Computed values

With PBEsol, we obtain for the (100) surface of ramsdellite TiO2 [Pnma] (4.7 Å film) a surface energy σ of 0.55 J/m2. When TiO2 (rutile, P42/mnm) is measured, the mean surface energy is 2.2 J/m² (calorimetry).
With HSEsol, we obtain for Pt substituting for Si in hexagonal diamond Si [P63/mmc] (1 in 48) (remark: doubtful: the step to a band edge, which was taken from another method's bands, may not hold here) a calculated widest DOS gap near the Fermi level EF of 0.602 eV and a calculated gap between the highest occupied and lowest unoccupied levels of 0.602 eV. Measurements on undoped Si (4-layer polytype, P63/mmc) find a band gap of 1.2 eV (optical transmission).
With PBEsol, we obtain for Ti2NbVPt12 [I4/mmm] a ΔEf of -0.70 eV atom⁻¹.
With PBEsol, we obtain for the point defect In_Si (site 1 of 2) in alpha-strontium metasilicate (1 in 6) a total spin magnetic moment of the cell of 0.999 Bohr magnetons and a highest spin magnetic moment among all atomic sites of 0.152 Bohr magnetons.
Calculations on the point defect Nᵢ⁰ in WTa₈ [I4/mmm] (27-atom cell) with optPBE-vdW yield an electronic density of states near the Fermi level (within about 0.4 eV) of 1.032 states/eV per atom.
With HSE06, we obtain for S substituting for O in Ni2InO4 [I41/amd] (1 in 16) (remark: doubtful: the cells may be in different spin or electronic states, so their differences needn't come from the stated change) an electronic density of states near the Fermi level (within about 0.4 eV) of 0.111 states/eV per atom.
Calculations on the (001) surface of V [Fd-3m] (4.6 Å film) with r²SCAN yield an electronic density of states near the Fermi level (within about 0.2 eV) of 1.365 states/eV per atom.
Calculations on the (010) surface of Fe2C [Pbcm] (9.7 Å film) with GAM yield a work function of 4.58 eV.